First-principles data

SevenNet-0 (machine-learned potential) predicts that CsCl-type PdMg in Pm-3m, cubic has a Voigt–Reuss–Hill shear modulus of 19.94 GPa, a Young's modulus E in the Hill approximation of 55.83 GPa, an elastic constant C11 of 102.3 GPa, an elastic constant C12 of 88.01 GPa, an elastic constant C44 of 38.48 GPa and a Voigt-Reuss-Hill Poisson ratio ν_VRH of 0.400.
DFT (PBEsol) predicts that cubic Na3Sb in Fm-3m, cubic has a Voigt–Reuss–Hill shear modulus of 11.90 GPa, a Young's modulus E in the Hill approximation of 30.44 GPa, an elastic constant C11 of 27.15 GPa, an elastic constant C12 of 20.84 GPa and an elastic constant C44 of 26.41 GPa.
MACE-MPA-0 (machine-learned potential) gives HfZrN2 in P4/mmm, tetragonal a Voigt–Reuss–Hill shear modulus of 124.4 GPa, a Young's modulus E in the Hill approximation of 322.9 GPa, an elastic constant C11 of 418.9 GPa, an elastic constant C12 of 224.9 GPa, an elastic constant C13 of 151.0 GPa and an elastic constant C33 of 507.8 GPa.
DFT (PBEsol) gives delafossite CuGaO2 in R-3m, rhombohedral a Voigt–Reuss–Hill shear modulus of 61.75 GPa, a Young's modulus E in the Hill approximation of 164.9 GPa, an elastic constant C11 of 243.4 GPa, an elastic constant C12 of 87.19 GPa and an elastic constant C13 of 107.1 GPa.
MACE-MPA-0 (machine-learned potential) gives InBNSb in R3m a Voigt–Reuss–Hill shear modulus of 22.06 GPa, a Young's modulus E in the Hill approximation of 59.12 GPa, an elastic constant C11 of 88.77 GPa, an elastic constant C12 of 44.07 GPa, an elastic constant C13 of 41.95 GPa and an elastic constant C33 of 125.9 GPa.
DFT (PBEsol) gives GaBPSb in P3m1 (-3% uniaxial strain along [0001]) a Voigt–Reuss–Hill shear modulus of 65.55 GPa, a Young's modulus E in the Hill approximation of 162.0 GPa, an elastic constant C11 of 197.3 GPa, an elastic constant C12 of 53.46 GPa and an elastic constant C13 of 38.18 GPa.
DFT (PBEsol) predicts that B2NP in P-4m2, tetragonal (+4.5% uniaxial strain along [001]) has a Voigt–Reuss–Hill shear modulus of 202.8 GPa, a Young's modulus E in the Hill approximation of 458.5 GPa, an elastic constant C11 of 503.5 GPa, an elastic constant C12 of 28.47 GPa and an elastic constant C13 of 76.18 GPa.
PET-OMAD-S (machine-learned potential) gives beta-Li3N a Voigt–Reuss–Hill shear modulus of 51.27 GPa, a Young's modulus E in the Hill approximation of 123.7 GPa, an elastic constant C11 of 138.5 GPa, an elastic constant C12 of 55.83 GPa, an elastic constant C13 of 13.33 GPa and an elastic constant C33 of 191.0 GPa.
PET-MAD-S 1.6 (machine-learned potential) gives antifluorite K2PtCl6 in Fm-3m, cubic a Voigt–Reuss–Hill shear modulus of 8.50 GPa, a Young's modulus E in the Hill approximation of 21.67 GPa, an elastic constant C11 of 25.44 GPa, an elastic constant C12 of 11.30 GPa, an elastic constant C44 of 9.62 GPa and a Voigt-Reuss-Hill Poisson ratio ν_VRH of 0.275.
EAM (force field) predicts that NiAgCu2 in I4/mmm, tetragonal has a Voigt–Reuss–Hill shear modulus of 20.65 GPa, a Young's modulus E in the Hill approximation of 58.39 GPa, an elastic constant C11 of 123.7 GPa, an elastic constant C12 of 102.7 GPa, an elastic constant C13 of 111.7 GPa and an elastic constant C33 of 124.8 GPa.
DFT (PBEsol) predicts that YPtSb in F-43m has a Voigt–Reuss–Hill shear modulus of 53.30 GPa, a Young's modulus E in the Hill approximation of 137.8 GPa, an elastic constant C11 of 180.3 GPa, an elastic constant C12 of 75.98 GPa, an elastic constant C44 of 54.06 GPa and a Voigt-Reuss-Hill Poisson ratio ν_VRH of 0.293.
PET-OMAD-S (machine-learned potential) predicts that ScCu2In in Fm-3m, cubic (on the lattice of TiCu2In) has a Voigt–Reuss–Hill shear modulus of 60.40 GPa, a Young's modulus E in the Hill approximation of 158.8 GPa, an elastic constant C11 of 183.3 GPa, an elastic constant C12 of 122.9 GPa, an elastic constant C44 of 95.83 GPa and a Voigt-Reuss-Hill Poisson ratio ν_VRH of 0.315.
Measurements on CdSe (P63mc) find a shear modulus of 15.29 GPa (polycrystal, 295 K, from pulse-echo speeds of sound), a Young's modulus of 50 GPa, a C11 of 74 GPa (hexagonal, class 6mm), a C12 of 45.2 GPa, a C13 of 39.26 GPa (single crystal, 300 K) and a C33 of 83.6 GPa (hexagonal, single crystal, constant electric field). PET-OMAD-S (machine-learned potential) predicts that wurtzite CdSe in P63mc has a Voigt–Reuss–Hill shear modulus of 14.21 GPa, a Young's modulus E in the Hill approximation of 39.02 GPa, an elastic constant C11 of 70.71 GPa, an elastic constant C12 of 44.69 GPa, an elastic constant C13 of 37.23 GPa and an elastic constant C33 of 82.00 GPa.
DFT (PBEsol) predicts that Na7LiSe4 in P-43m has a Voigt–Reuss–Hill shear modulus of 14.59 GPa, a Young's modulus E in the Hill approximation of 36.92 GPa, a highest zone-center phonon frequency of the computed cell of 260.9 cm⁻¹, a ΔH_mix relative to Li2Se (Fm-3m) and Na2Se (Fm-3m) of 19.57 meV/atom, a Voigt-Reuss-Hill Poisson ratio ν_VRH of 0.265 and a polycrystalline longitudinal elastic wave velocity v_l of 4.127 km s⁻¹.
PET-OMAD-S (machine-learned potential) gives Sr3SnTe4 in Pm-3m a Voigt–Reuss–Hill shear modulus of 21.00 GPa, a Young's modulus E in the Hill approximation of 52.95 GPa, a highest zone-center phonon frequency of the computed cell of 138.9 cm⁻¹, a Voigt-Reuss-Hill Poisson ratio ν_VRH of 0.261, a polycrystalline longitudinal elastic wave velocity v_l of 3.492 km s⁻¹ and a polycrystalline transverse sound velocity of 1.987 km s⁻¹.
PET-OMAD-S (machine-learned potential) predicts that K3AgCl4 in Pm-3m, cubic has a Voigt–Reuss–Hill shear modulus of 11.11 GPa, a Young's modulus E in the Hill approximation of 29.29 GPa, a highest zone-center phonon frequency of the computed cell of 191.1 cm⁻¹, a Voigt-Reuss-Hill Poisson ratio ν_VRH of 0.318, a polycrystalline longitudinal elastic wave velocity v_l of 3.857 km s⁻¹ and a polycrystalline transverse sound velocity of 1.992 km s⁻¹.
PET-OMAD-S (machine-learned potential) predicts that B3 AlP has a Voigt–Reuss–Hill shear modulus of 42.80 GPa, a Young's modulus E in the Hill approximation of 109.5 GPa, an elastic constant C11 of 121.1 GPa, an elastic constant C12 of 63.56 GPa, an elastic constant C44 of 55.87 GPa and a highest zone-center phonon frequency of the computed cell of 431.4 cm⁻¹.
PET-OMAD-S (machine-learned potential) predicts that GaYN2 in P-4m2, tetragonal has a Voigt–Reuss–Hill shear modulus of 30.09 GPa, a Young's modulus E in the Hill approximation of 84.06 GPa, an elastic constant C11 of 240.5 GPa, an elastic constant C12 of 70.75 GPa, an elastic constant C13 of 106.5 GPa and an elastic constant C33 of 177.7 GPa.
DFT (PBEsol) predicts that geikielite (MgTiO3) (at 7.5 GPa) has a Voigt–Reuss–Hill shear modulus of 96.49 GPa, a Young's modulus E in the Hill approximation of 250.6 GPa, an elastic constant C11 of 370.4 GPa, an elastic constant C12 of 177.0 GPa and an elastic constant C13 of 123.6 GPa.
PET-OMAD-S (machine-learned potential) gives alpha-KHF2 in I4/mcm, tetragonal a Voigt–Reuss–Hill shear modulus of 13.82 GPa, a Young's modulus E in the Hill approximation of 35.58 GPa, an elastic constant C11 of 50.54 GPa, an elastic constant C12 of 25.59 GPa, an elastic constant C13 of 13.51 GPa and an elastic constant C33 of 46.80 GPa.
PET-OMAD-S (machine-learned potential) gives LiNiH2 in P4/mmm, tetragonal a Voigt–Reuss–Hill shear modulus of 91.87 GPa, a Young's modulus E in the Hill approximation of 223.4 GPa, a highest zone-center phonon frequency of the computed cell of 1353 cm⁻¹, a ΔH_mix relative to NiH (Fm-3m) and LiH (Fm-3m) of 0.238 meV/atom, a Voigt-Reuss-Hill Poisson ratio ν_VRH of 0.216 and a polycrystalline longitudinal elastic wave velocity v_l of 7.450 km s⁻¹.
PET-OMAD-S (machine-learned potential) predicts that Pb2TeSe in P4/mmm has a Voigt–Reuss–Hill shear modulus of 20.86 GPa, a Young's modulus E in the Hill approximation of 54.09 GPa, a Voigt-Reuss-Hill Poisson ratio ν_VRH of 0.296, a polycrystalline longitudinal elastic wave velocity v_l of 2.951 km s⁻¹, a polycrystalline transverse sound velocity of 1.587 km s⁻¹ and an elastic Debye temperature θ_D of 167.7 K.
PET-OMAD-S (machine-learned potential) gives InGaN2 in R-3m, rhombohedral a Voigt–Reuss–Hill shear modulus of 89.18 GPa, a Young's modulus E in the Hill approximation of 232.1 GPa, an elastic constant C11 of 321.2 GPa, an elastic constant C12 of 162.4 GPa, an elastic constant C13 of 99.22 GPa and an elastic constant C33 of 388.8 GPa.
DFT (PBEsol) predicts that half-Heusler LuPdSb in F-43m, cubic has a Voigt–Reuss–Hill shear modulus of 49.95 GPa, a Young's modulus E in the Hill approximation of 129.2 GPa, an elastic constant C11 of 160.7 GPa, an elastic constant C12 of 75.68 GPa and an elastic constant C44 of 55.61 GPa.
When Au (Fm-3m) is measured, the shear modulus is 28 GPa (hard) and the Young's modulus is 79 GPa (annealed). PET-OMAD-S (machine-learned potential) predicts that dhcp Au has a Voigt–Reuss–Hill shear modulus of 21.74 GPa, a Young's modulus E in the Hill approximation of 62.43 GPa, an elastic constant C11 of 198.4 GPa, an elastic constant C12 of 154.2 GPa, an elastic constant C13 of 139.5 GPa and an elastic constant C33 of 194.8 GPa.
MACE-MPA-0 (machine-learned potential) predicts that Zr2TaHfN4 in P-6m2, hexagonal has a Voigt–Reuss–Hill shear modulus of 149.5 GPa, a Young's modulus E in the Hill approximation of 380.1 GPa, an elastic constant C11 of 494.0 GPa, an elastic constant C12 of 164.3 GPa, an elastic constant C13 of 166.7 GPa and an elastic constant C33 of 506.7 GPa.
PET-OMAD-S (machine-learned potential) gives CuRhO2 in C2/m, monoclinic a Voigt–Reuss–Hill shear modulus of 36.07 GPa, a Young's modulus E in the Hill approximation of 101.4 GPa, a Voigt-Reuss-Hill Poisson ratio ν_VRH of 0.405, a polycrystalline longitudinal elastic wave velocity v_l of 5.625 km s⁻¹, a polycrystalline transverse sound velocity of 2.244 km s⁻¹ and an elastic Debye temperature θ_D of 335.3 K.
GFN1-xTB (tight binding) predicts that GaAl2P2As in I-4m2, tetragonal has a Voigt–Reuss–Hill shear modulus of 34.76 GPa, a Young's modulus E in the Hill approximation of 89.16 GPa, an elastic constant C11 of 122.2 GPa, an elastic constant C12 of 30.03 GPa, an elastic constant C13 of 52.91 GPa and an elastic constant C33 of 98.95 GPa.
DFT (PBEsol) predicts that O3-NaCoO2 in R-3m has a Voigt–Reuss–Hill shear modulus of 93.90 GPa, a Young's modulus E in the Hill approximation of 234.0 GPa, an elastic constant C11 of 336.9 GPa, an elastic constant C12 of 93.27 GPa, an elastic constant C13 of 78.72 GPa and an elastic constant C33 of 230.9 GPa.
DFT (PBEsol) predicts that MgZn3F8 in Immm has a Voigt–Reuss–Hill shear modulus of 38.74 GPa, a Young's modulus E in the Hill approximation of 104.0 GPa, a highest zone-center phonon frequency of the computed cell of 509.5 cm⁻¹, a ΔH_mix relative to MgF2 (P42/mnm) and ZnF2 (P42/mnm) of 1.444 meV/atom, a Voigt-Reuss-Hill Poisson ratio ν_VRH of 0.342 and a polycrystalline longitudinal elastic wave velocity v_l of 5.986 km s⁻¹.
PET-OMAD-S (machine-learned potential) gives CdZn2SSe2 in I-4m2 a Voigt–Reuss–Hill shear modulus of 24.17 GPa, a Young's modulus E in the Hill approximation of 64.21 GPa, an elastic constant C11 of 101.3 GPa, an elastic constant C12 of 31.55 GPa, an elastic constant C13 of 52.48 GPa and an elastic constant C33 of 85.67 GPa.
SevenNet-0 (machine-learned potential) predicts that MgGeN2 in R-3m, rhombohedral has a Voigt–Reuss–Hill shear modulus of 94.10 GPa, a Young's modulus E in the Hill approximation of 241.8 GPa, an elastic constant C11 of 353.2 GPa, an elastic constant C12 of 136.1 GPa, an elastic constant C13 of 81.64 GPa and an elastic constant C33 of 379.1 GPa.